DFT results

[r²SCAN] Ta6CN2 in P-31m, P-31m order with 33% unlike pairs: V/N = 13.5 Å^3/atom
[PBEsol] rhombohedral LaFeO3 (lanthanum orthoferrite) in R-3c, #167, (0001)-layered antiferromagnetic order: V/N = 11.8 Å^3/atom; vs measured: LaFeO3 (Pnma): volume = 12.11 Å³/atom (diffraction)
[PBEsol] scheelite-type sodium perrhenate, under biaxial strain of +1.2% in the (001) plane: V/N = 14.1 Å^3/atom
[PBE+U] InCr3Ga2O9 in Cmcm: V/N = 11.2 Å^3/atom
[PBE+D3(BJ)] rocksalt sodium hydride, under biaxial strain of +2% in the (001) plane: V/N = 13.7 Å^3/atom; vs measured: unstrained NaH (Fm-3m): volume = 14.53 Å³/atom (diffraction)
[PBEsol+D3] SbGa4PAs4 in Cm: V/N = 23.8 Å^3/atom
[PET-MAD-S 1.6 (machine-learned potential)] orthorhombic PdPtSn8 in C222, #21, ε_[100] = +1.5%, uniaxial: V/N = 24.3 Å^3/atom
[PBEsol] monoclinic BaPbSn2S4 in C2/m, #12, under biaxial strain of +0.5% in the (010) plane: V/N = 26.7 Å^3/atom